DFT results

- cubic indium germanate (space group Fd-3m, cubic), ruthenium replacing germanium, 1 in 8: r2SCAN a-axis length 9.772 Å, average distance from the impurity site to the 6 nearest atoms 1.966 Å, relative change in mean atomic volume 1.046 %
- InGaSTe (space group Pm): PBEsol a-axis length 4.826 Å, cell parameter along the b axis 4.044 Å, unit-cell parameter c 10.60 Å
- monoclinic Pb2CaSrTe4 (space group P2/m, monoclinic): HSE06 a-axis length 8.006 Å, cell parameter along the b axis 4.621 Å, unit-cell parameter c 8.040 Å, calculated density 6.228 g/cc, average nearest-neighbour interatomic distance 3.257 Å, average distance from Pb to its 6 nearest neighbors 3.276 Å
- orthorhombic tantala (space group Cmmm, orthorhombic), hydrogen replacing oxygen (site 3 of 3), 20% H: r2SCAN a-axis length 3.777 Å, cell parameter along the b axis 12.46 Å, unit-cell parameter c 3.790 Å, average distance from the impurity site to the 2 nearest atoms 1.861 Å, relative change in mean atomic volume -7.539 %
- ZnN2H4Te (space group P21): HSE06 a-axis length 4.222 Å, cell parameter along the b axis 6.984 Å, unit-cell parameter c 7.654 Å; vs lab value: a = 4.222, b = 6.906, c = 7.303 Å (powder, X-ray diffraction, on the paper's own axes)
- monoclinic InSb2Se4 (space group C2/m, monoclinic): rev-vdW-DF2 a-axis length 7.109 Å, cell parameter along the b axis 4.113 Å, unit-cell parameter c 12.88 Å, calculated density 6.057 g/cc, average nearest-neighbour interatomic distance 2.867 Å, average distance from Se to its 3 nearest neighbors 2.875 Å
- Li2BaSiSSe3 (space group Cm), Te substituting for S, 1 in 8: HSE06 a-axis length 8.362 Å, cell parameter along the b axis 9.759 Å, unit-cell parameter c 6.352 Å, average distance from the dopant site to its nearest neighbor 2.462 Å, relative change in mean atomic volume 1.172 %
- orthorhombic Cu2MgSiSe4 (space group Pmn2_1, orthorhombic), manganese replacing copper, 1 in 8: r2SCAN a-axis length 7.976 Å, cell parameter along the b axis 6.819 Å, unit-cell parameter c 6.566 Å, average distance from the impurity site to the 4 nearest atoms 2.506 Å, relative change in mean atomic volume 1.608 %
- Zr2SeTe3, atomically thin sheet: r2SCAN a-axis length 7.921 Å, distance between the outermost atomic planes 3.604 Å
- orthorhombic Al3ZnAg4La2 (space group C222, orthorhombic), silicon replacing aluminum (4-fold site), 1 in 9: r2SCAN a-axis length 6.347 Å, cell parameter along the b axis 6.385 Å, unit-cell parameter c 10.45 Å, average distance from the impurity site to the 4 nearest atoms 2.571 Å, relative change in mean atomic volume -0.631 %
- trigonal NbTaCN (space group P3m1, trigonal), boron replacing carbon, 1 in 9: r2SCAN a-axis length 3.007 Å, unit-cell parameter c 5.737 Å, average distance from the impurity site to the 6 nearest atoms 2.261 Å, relative change in mean atomic volume 0.632 %
- tetragonal Ru2NdSi2 (space group I4/mmm, tetragonal): PBEsol a-axis length 4.165 Å, unit-cell parameter c 9.621 Å; vs lab value: a = 4.189, c = 9.754 Å (diffraction)